Calculated properties

## Hf3VP4 (P3m1)
PET-OMat-S (machine-learned potential) results
remark: without LO-TO splitting
highest phonon wavenumber at q = 0 (without LO–TO splitting): 387 cm-1

## SrNi2Si2 (strontium nickel silicide) (I4/mmm), -3.6% biaxial strain in the (001) plane
DFT-PBEsol results
remark: without LO-TO splitting
highest phonon wavenumber at q = 0 (without LO–TO splitting): 376 cm-1

## SiC (Imm2)
DFT-PBEsol results
remark: without LO-TO splitting
highest phonon wavenumber at q = 0 (without LO–TO splitting): 910 cm-1
experiment: SiC (3C (zinc blende), F-43m): highest zone-centre phonon 797.5 cm⁻¹ (292 K, FTIR reflectance)

## fct CoPt, +2% uniaxial strain along [001], other dimensions held
DFT-PBEsol results
remark: without LO-TO splitting
highest phonon wavenumber at q = 0 (without LO–TO splitting): 209 cm-1

## Ir2In2B (Immm), at 3 GPa
MACE-MPA-0 (machine-learned potential) results
remark: without LO-TO splitting
highest phonon wavenumber at q = 0 (without LO–TO splitting): 538 cm-1

## Ta2Pb intermetallic (Cmcm)
DFT-PBEsol results
remark: without LO-TO splitting
highest phonon wavenumber at q = 0 (without LO–TO splitting): 166 cm-1

## HgZn5S3Se3 (P3m1)
PET-OMat-S+D3(BJ) (machine-learned potential) results
remark: without LO-TO splitting
highest phonon wavenumber at q = 0 (without LO–TO splitting): 331 cm-1

## Ta2VSi2C5 (P3m1)
PET-MAD-S 1.6 (machine-learned potential) results
remark: without LO-TO splitting
highest phonon wavenumber at q = 0 (without LO–TO splitting): 844 cm-1

## KHg2AlS4 (potassium mercury aluminum sulfide) (I222), at 1.5 GPa
DFT-r2SCAN results
remark: without LO-TO splitting
highest phonon wavenumber at q = 0 (without LO–TO splitting): 448 cm-1

## CsLiPtF6 (cesium lithium platinum fluoride) (P312)
DFT-r2SCAN results
remark: without LO-TO splitting
highest phonon wavenumber at q = 0 (without LO–TO splitting): 589 cm-1

## LuWO4 (lutetium tungsten oxide) (P2/c), +2.4% biaxial strain in the (010) plane
MACE-MPA-0 (machine-learned potential) results
remark: without LO-TO splitting
highest phonon wavenumber at q = 0 (without LO–TO splitting): 683 cm-1

## Zr6RhNi intermetallic (Pm-3)
DFT-PBEsol results
remark: without LO-TO splitting
highest phonon wavenumber at q = 0 (without LO–TO splitting): 245 cm-1

## Cs2LiBiCl6 (cesium lithium bismuth chloride) (Fm-3m)
SevenNet-0+D3(BJ) (machine-learned potential) results
remark: without LO-TO splitting
highest phonon wavenumber at q = 0 (without LO–TO splitting): 267 cm-1

## Li2O (lithium oxide) (Fm-3m), +3% uniaxial strain along [001]
BLYP results
remark: without LO-TO splitting
highest phonon wavenumber at q = 0 (without LO–TO splitting): 514 cm-1
experiment: unstrained Li2O (antifluorite, Fm-3m): highest zone-centre phonon 520 cm⁻¹ (powder, Raman spectroscopy)

## Pb7Ge9 (lead germanide) (P3m1), on the lattice of Sn7Ge9
DFT-r2SCAN results
remark: without LO-TO splitting
highest phonon wavenumber at q = 0 (without LO–TO splitting): 270 cm-1

## HgAsP (P3m1)
DFT-PBEsol results
remark: without LO-TO splitting
highest phonon wavenumber at q = 0 (without LO–TO splitting): 416 cm-1

## HfSn2GeO8 (Cmm2)
SevenNet-l3i5 (machine-learned potential) results
remark: without LO-TO splitting
highest phonon wavenumber at q = 0 (without LO–TO splitting): 753 cm-1

## MoPt2-type WPt2, -2.25% uniaxial strain along [100]
PET-OMAD-S (machine-learned potential) results
remark: without LO-TO splitting
highest phonon wavenumber at q = 0 (without LO–TO splitting): 187 cm-1

## MgZn3Si4As8 (P1)
PET-OMat-S (machine-learned potential) results
remark: without LO-TO splitting
highest phonon wavenumber at q = 0 (without LO–TO splitting): 396 cm-1

## Ca3SnSe4 (calcium tin selenide) (Cmmm)
DFT-r2SCAN results
remark: without LO-TO splitting
highest phonon wavenumber at q = 0 (without LO–TO splitting): 236 cm-1

## RbSrMg4 (F-43m)
MACE-MPA-0 (machine-learned potential) results
remark: without LO-TO splitting
highest phonon wavenumber at q = 0 (without LO–TO splitting): 183 cm-1

## TaTiSi (tantalum titanium silicide) (I4/mmm)
DFT-HSE06 results
remark: without LO-TO splitting
highest phonon wavenumber at q = 0 (without LO–TO splitting): 426 cm-1

## Ti3Mo intermetallic (Cmmm)
EAM (force field) results
remark: without LO-TO splitting
highest phonon wavenumber at q = 0 (without LO–TO splitting): 301 cm-1

## HgTe (mercury telluride) (F-43m)
PBEsol+D3 results
remark: without LO-TO splitting
highest phonon wavenumber at q = 0 (without LO–TO splitting): 118 cm-1
experiment: HgTe (zinc blende, F-43m): highest zone-centre phonon 116 cm⁻¹ (film, 1.5 K, resonant Raman scattering)